MgHg4SeTe4 (Imm2)
functional: PBEsol
bulk elastic modulus: 42 GPa

B2 Ba1 O6 Sr1 Zn1 (Cm)
functional: r²SCAN+D3(BJ)
remark: without LO-TO splitting
ω_max(Γ): 1248 1/cm

Ga2 In2 S3 Se1 (Cm)
functional: rVV10
remark: without LO-TO splitting
ω_max(Γ): 311 1/cm

intermetallic WCu4Al3 (P4/mmm)
functional: optB88-vdW
theoretical VBM–CBM gap: 0.0 eV

intermetallic TaCu2In (Fm-3m), (110) in-plane biaxial strain of +2%
functional: r²SCAN+SOC
theoretical VBM–CBM gap: 0.0 eV

Al2PSb (R3m), at 2 GPa
functional: PET-MAD-S 1.6 (machine-learned potential)
mean κ_lat (T = 300 K): 21.66 W m⁻¹ K⁻¹
basal-plane (⊥ c) lattice thermal conductivity at T = 300 K: 26.82 W m⁻¹ K⁻¹
κl,avg (300 K, no isotope scattering): 21.84 W m⁻¹ K⁻¹

intermetallic W2Ru3Al3 (P-6m2)
functional: r2SCAN
remark: doubtful
electronic density of states near the Fermi level (within about 0.2 eV): 0.588 states/eV per atom

Sc5Nb2O12 (C2/m), -1.5% biaxial strain in the (100) plane, other dimensions held
functional: PBEsol
electronic density of states near the Fermi level (within about 0.4 eV): 0.056 states/eV per atom
elastic strain energy: 6.460 meV atom⁻¹
avg. in-plane stress (+ = tension): -6.339 GPa

Al3 B2 N2 P3 (R3m)
functional: optB86b-vdW
electronic density of states near the Fermi level (within about 0.2 eV): 0.114 states/eV per atom

Cd5HgSe6 (P3m1)
functional: PBEsol
frequency of the lowest Γ-point optical mode (negative values denote imaginary frequencies): 18.46 1/cm
mean κ_lat (T = 300 K): 2.475 W m⁻¹ K⁻¹
basal-plane (⊥ c) lattice thermal conductivity at T = 300 K: 2.705 W m⁻¹ K⁻¹
κl,avg (300 K, no isotope scattering): 2.512 W m⁻¹ K⁻¹

scheelite-type yttrium orthovanadate, under biaxial strain of -3% in the (100) plane, other dimensions fixed
functional: PBEsol
frequency of the lowest Γ-point optical mode (negative values denote imaginary frequencies): 152.2 1/cm
one-third of the trace of the high-frequency dielectric tensor: 5.248
zero-frequency electronic refractive index (directional average): 2.291
observed: unstrained YVO4 (zircon type, I41/amd): refractive index 1.98 (at 589 nm, synthetic)

Br2 Cl1 I1 Pt1 (C2/m)
functional: rVV10
bulk elastic modulus: 29 GPa

trigonal silver fulminate (AgNCO) (R-3), under 12 GPa
functional: r2SCAN
frequency of the lowest Γ-point optical mode (negative values denote imaginary frequencies): -39.37 1/cm
one-third of the trace of the high-frequency dielectric tensor: 4.467
zero-frequency electronic refractive index (directional average): 2.114
birefringence n∥ − n⊥ relative to the optic axis: 0.551

intermetallic InSn (P-6m2)
functional: r2SCAN
electronic density of states near the Fermi level (within about 0.2 eV): 0.523 states/eV per atom
average vF: 12.53 10⁵ m/s
free-carrier plasma energy averaged over all directions: 10.12 eV
ħω_p,ab: 10.20 eV
Drude plasma energy ħω_p along the c axis: 9.964 eV
(ρλ)_avg over directions: 7.078 10⁻¹⁶ Ω m²

L12 VNi3
functional: r2SCAN
volume: 11 A^3/atom
observed: VNi3 (I4/mmm): volume 11.31 Å³/atom (diffraction)

Ta2Nb2GeSi (P4mm)
functional: HSE06
volume: 17 A^3/atom